Simulation summary

Q: What does GGA-PBE give for B5N8Sc3 (C2) (on the lattice of Al3B5N8)?
A: The me* is 0.97 m_0.

Q: What does GW (G0W0 from PBE) give for ordered W0.5Mo0.5O2 (P-6m2) (at 4 GPa)?
A: The calculated lowest direct bandgap is 2.059 eV.

Q: What does GGA-PBE give for As12Cr2Nb (C2/c)?
A: The magnetization M is 0.20 μB per atom.

Task: estimate the GGA-PBEsol result for MnRbSb (P4/nmm) (on the lattice of CsMnSb) (remark: doubtful).
Answer: polycrystalline longitudinal elastic wave velocity vl 2.145 km s⁻¹, transverse sound velocity vt of the polycrystalline aggregate 1.440 km s⁻¹ and Debye temperature (elastic) 148.2 K

Q: What does GGA-PBE give for ClO3Rb (R3m) (+0.8% uniaxial strain along [1-100])?
A: The static relative permittivity is 5.7.

Task: estimate the PET-OMAD-S (machine-learned potential) result for SSe2TeZn4 (P3m1) (+2% biaxial strain in the (0001) plane).
Answer: volume 23.6 Å³/atom

Q: What does GGA-PBEsol give for Cu2GeO4Sn (P-3m1)?
A: The calculated E_gap is 0.00 eV.

Q: What does PET-OMAD-S (machine-learned potential) give for zinc-blende CdS (F-43m)?
A: The volume is 24.7 Å³/atom.
In experiments on it, the volume is 24.81 Å³/atom (diffraction).

Q: What does PET-OMat-S (machine-learned potential) give for CSi11 (R3)?
A: The c44 is 53.84 GPa.

Q: What does HSE give for Sr2TiRuO6 (P4/mmm)?
A: The maximum spin magnetic moment on a single atom is 1.131 μ_B.

Task: estimate the GGA-PBE result for LaP5 (P21/m) (+1.5% biaxial strain in the (001) plane) (remark: doubtful: this method may have relaxed the cell to another structure than the given one).
Answer: volume 21.6 Å³/atom

Q: What does MACE-MPA-0 (machine-learned potential) give for Ba2GaO6Os (Fm-3m) (remark: not the ground state)?
A: The B0 is 133 GPa.

Task: estimate the r²SCAN result for Al2O5Zr (Cmcm) (+1.12% shear strain between [100] and [001]).
Answer: hole effective mass (harmonic mean over directions) 1.181 m_0, strain energy 0.497 meV per atom and shear stress component 1.224 GPa

Q: What does PBE0 give for MgZn4S5 (R3m) (-1.5% biaxial strain in the (0001) plane)?
A: The calculated E_gap is 4.07 eV.

Task: estimate the GGA-PBEsol result for La3Sc (Imm2) (+2.4% uniaxial strain along [010]) (remark: doubtful: the average over energy may be far from the value at the Fermi level itself, and can even change the other way).
Answer: DOS near EF (about ±0.2 eV) 1.688 states/eV per atom

Q: What does GGA-PBEsol give for Fe6MnPt (P4/mmm) (remark: doubtful)?
A: The volume is 11.3 Å³/atom.